Calculated properties

| crystal | symmetry | method | remark | result | experimental value |
|---|---|---|---|---|---|
| otavite (CCdO₃) | R3̄c | BLYP | - | volume 12.4 Å³ per atom | volume = 11.39 Å³/atom (diffraction) |
| MnP-type AsCr | - | DFT (LDA) | - | formation energy from the elements -0.21 eV per atom | - |
| orthorhombic PdS₂ | - | OFR2 | - | volume 19.4 Å³ per atom | volume = 18.99 Å³/atom (diffraction) |
| rutile-type IrO₂ | - | DFT (r2SCAN) | - | magnetic moment per atom 0.00 μ_B/atom | - |
| α-Ti | P63/mmc | BEEF-vdW | - | volume 17.3 Å³ per atom | volume = 17.66 Å³/atom (diffraction) |
| dhcp La | - | BEEF-vdW | - | unit-cell edge length a 3.782 angstrom; unit-cell parameter c 12.121 angstrom | a = 3.77, c = 12.17 Å (hexagonal) |
| As₂Na₂OTi₂ | I4/mmm | r²SCAN+rVV10 | - | calculated electronic band gap 0.17 eV | - |
| A15 Cr3Ga | Pm-3n | HSEsol | - | formation energy from the elements -0.07 eV per atom | formation enthalpy = -47.1 kJ/mol (give or take 0.019, by high-temperature direct synthesis calorimetry) |
| CdS₄Sc₂ thiospinel | - | DFT (r2SCAN) | - | unit-cell edge length a 10.780 angstrom | a = 10.733 Å (spinel) |
| β-F₃Y | - | revTPSS | - | unit-cell edge length a 6.403 angstrom; b 6.893 angstrom; unit-cell parameter c 4.386 angstrom | a = 6.353, b = 6.85, c = 4.393 Å (diffraction, on the paper's own axes) |
| mullite-type Bi₂Fe₄O₉ | - | r²SCAN0 | in its own antiferromagnetic order | magnetic moment per atom 0.00 μ_B/atom | - |
| ClK | - | HSE06+D3 | - | unit-cell edge length a 6.194 angstrom | a = 6.29 Å (298 K) |